Simulation summary

ZrHf2Si3N8 (P1, triclinic) was studied in MACE-MPA-0+D3(BJ) (machine-learned potential), where its volume equals 11.4 A^3/atom. Al3CoTi2 (P4mm, tetragonal) was studied in r2SCAN, where its volume equals 14.5 A^3/atom. Co2MoVSi2 (P-4m2, tetragonal) (at 6 GPa) was studied in PBE, where its volume equals 13.4 A^3/atom. cubic perovskite lanthanum aluminium oxide was studied in PBEsol, where its volume equals 10.8 A^3/atom. In experiments on LaAlO3 (Pm-3m), the volume is 11.08 Å³/atom (diffraction). ZnSnO3 (zinc tin trioxide) (R32, rhombohedral) (at 7.5 GPa) was studied in r2SCAN, where its volume equals 10.9 A^3/atom. Mg3S2Se (P-3m1, trigonal) (-1% biaxial strain in the (11-20) plane) was studied in LDA, where its volume equals 17.5 A^3/atom. dinickel orthosilicate spinel was studied in PBEsol, where its volume equals 9.2 A^3/atom. As measured, Ni2SiO4 (Fd-3m) has a volume of 9.30 Å³/atom (293 K, diffraction). Within SevenNet-0 (machine-learned potential), ZnNa2Ge (Cmcm, orthorhombic) is found to have a volume of 23.9 A^3/atom. Experiment gives it a volume of 23.45 Å³/atom (167 K, diffraction).